DFT results

r²SCAN gives the (11-20) surface of TiV3C2P2 (P3m1) (4.6 Å film) an E<sub>surf</sub> of 2.6 J m-2. HISS predicts that a (1 1 0)-oriented CsCl-type IrSc surface (thickness t = 11.3 Å) has a calculated E<sub>gap</sub> of 0.0 eV. GGA-PBEsol predicts that a neutral Mg vacancy (next to 2 Al and 10 Mg) in Mg14CuAl (P-6m2) (48-atom cell, from the pure elements) (remark: doubtful) has a defect formation energy of 0.9 eV. HSE06+D3 predicts that a sheet of CrAgO<sub>3</sub>F (C2/m, #12) (2-layer slab) has a calculated E<sub>gap</sub> of 3.3 eV. rev-vdW-DF2 predicts that InGa<sub>3</sub>Se<sub>2</sub>S<sub>2</sub> (Cm, #8) has a direction-averaged hole mass m<sub>h</sub> (harmonic mean) of 0.260 m_0. r²SCAN gives a (1 1 0)-oriented W<sub>3</sub>Ta<sub>4</sub>Ti<sub>4</sub> surface (C2/m, #12) (thickness t = 4.5 Å) a work function of 4.3 eV. GGA-PBEsol predicts that Sn<sub>2</sub>Fe<sub>2</sub>Ag<sub>4</sub>Se<sub>7</sub>S (Pm, #6) (remark: not the ground state) has a ΔE<sub>f</sub> of -0.2 eV per atom. MS0 predicts that the (100) surface of ScRuCoP2 (I-4m2) (7.6 Å film) (remark: doubtful: it includes the strain energy of another functional's geometry) has an E<sub>surf</sub> of 2.0 J m-2. r²SCAN gives Va<sub>Pd</sub><sup>0</sup> (site 4 of 5) in Pd<sub>12</sub>ZrSc<sub>3</sub> (P4/mmm, #123) (calculated in a cell of 32 atoms) an average outward displacement of the defect's nearest neighbors of -0.028 angstrom and a maximum host-atom displacement of 0.057 angstrom. GGA-PBEsol predicts that a (11-20)-oriented Zr<sub>4</sub>Sb<sub>2</sub>AsP surface (P-3m1, #164) (thickness t = 3.8 Å) has a near-Fermi-level density of states (DOS, window half-width ≈ 0.2 eV) of 0.580 states/eV per atom. HSE gives a (1 0 0)-oriented MgSO<sub>4</sub> surface (I-4, #82) (thickness t = 13.1 Å) a calculated min. direct gap of 6.643 eV. HSEsol predicts that a (101) film of NbRh (about 11 Å thick, with Zr for the outermost Nb) has a calculated E<sub>gap</sub> of 0.0 eV. evGW0@r2SCAN gives a (1 1 0)-oriented rock-salt LiI surface (thickness t = 8.4 Å) a calculated E<sub>gap</sub> of 6.6 eV. As measured, bulk LiI (NaCl structure, Fm-3m) has a band gap of 6.1 eV. HSE gives ordered Cd<sub>0.6</sub>Hg<sub>0.4</sub>S (Imm2, #44) a calculated E<sub>gap</sub> of 1.3 eV. GGA-PBEsol predicts that a (0 0 1)-oriented Zn<sub>2</sub>Zr<sub>3</sub>O surface (P4<sub>1</sub>32, #213) (thickness t = 3.6 Å) has a near-Fermi-level density of states (DOS, window half-width ≈ 0.2 eV) of 1.054 states/eV per atom. sX-LDA predicts that a (10-10)-oriented Ca<sub>3</sub>STe<sub>2</sub> surface (P6<sub>3</sub>/mmc, #194) (thickness t = 7.3 Å) (remark: doubtful: the cells may differ in a second way, such as a distortion that only some of them made, so their differences needn't come from the stated change) has a calculated E<sub>gap</sub> of 0.8 eV. DFT-LDA predicts that chalcopyrite ZnGeAs<sub>2</sub> has a volume of 22 Å³ per atom. Experiment gives it a volume of 22.40 Å³/atom (diffraction). PBEsol+DMFT gives MnCo2Sn (Fm-3m) a largest persistent d-electron local moment in the paramagnet of 3.563 μB and a largest equal-time local magnetic moment of any d shell of 3.711 μB. r²SCAN predicts that Al<sub>Ge</sub> (site 1 of 2) in ordered Y<sub>4</sub>Ge<sub>2.5</sub>Sn<sub>0.5</sub> (I-4, #82) (doped with 20% aluminum) has an a of 9.000 angstrom, a lattice parameter c of 8.911 angstrom, an average bond length at the dopant site (8 nearest neighbors) of 3.128 angstrom and a change in average atomic volume of 1.423 %. r2SCAN+D3(BJ)-ATM predicts that Zn<sub>Cd</sub><sup>0</sup> (site 1 of 3) in ZnCd<sub>6</sub>S<sub>7</sub> (I-4m2, #119) (28 atoms per supercell, pure elements as reference) has a defect formation energy of -0.3 eV. MACE-MPA-0 (machine-learned potential) predicts that Zr<sub>4</sub>I<sub>8</sub>Br<sub>3</sub>Cl (Cm, #8) (remark: doubtful: it includes the strain energy of another functional's geometry) has a ΔE<sub>f</sub> of -1.3 eV per atom. HSE gives Va<sub>P</sub><sup>0</sup> (site 1 of 4) in Al<sub>5</sub>Ga<sub>3</sub>N<sub>4</sub>P<sub>4</sub> (Pm, #6) (calculated in a cell of 32 atoms) (remark: doubtful: a hybrid seldom loses a moment, so this one has probably kept a false state from its start) a calculated width of the largest electronic gap close to E<sub>F</sub> of 0.405 eV, a calculated HOMO-LUMO gap of 0.000 eV, a net spin magnetic moment per cell of 0.000 μB and a maximum local spin moment of 0.000 μB. PBEsol+DMFT gives AlMnB (P2/m, #10) a largest persistent d-electron local moment in the paramagnet of 0.307 μB, a largest equal-time local magnetic moment of any d shell of 1.837 μB and a quasi-particle mass in units of the bare band mass of 1.404. GGA-PBEsol gives a (1 0 0)-oriented InPt<sub>2</sub>U<sub>2</sub> surface (P4<sub>2</sub>/mnm, #136) (thickness t = 3.7 Å) a total magnetic moment per atom of 0.6 μB per atom.